First-principles data

K3Ag3As2 in R-3m was studied in HSEsol, where its net spin moment equals 0.00 μ_B/atom.
Au2HgSe2 in P41212 was studied in r2SCAN+rVV10, where its net spin moment equals 0.00 μ_B/atom.
phosphorus in I41/amd was studied in r2SCAN+rVV10, where its net spin moment equals 0.00 μ_B/atom.
Within hybrid DFT (HSE06), RbCsO in R3m is found to have a net spin moment of 0.00 μ_B/atom.
EuTiO3 in I4/mcm was studied in DFT (PBE), where its net spin moment equals 0.00 μ_B/atom. In the lab, it shows a saturation moment per atom of 1.346 μB (perovskite, slightly tetragonal at low temperature, powder, SQUID magnetometry).
TiBaSeS2 in C2221 was studied in hybrid DFT (HSE06), where its net spin moment equals 0.00 μ_B/atom.
Mn2Mg3Li2N4 in Pmm2 was studied in DFT (r2SCAN), where its net spin moment equals 0.00 μ_B/atom.
PtLiAsS2 in Cmc21 was studied in DFT (PBE), where its net spin moment equals 0.00 μ_B/atom.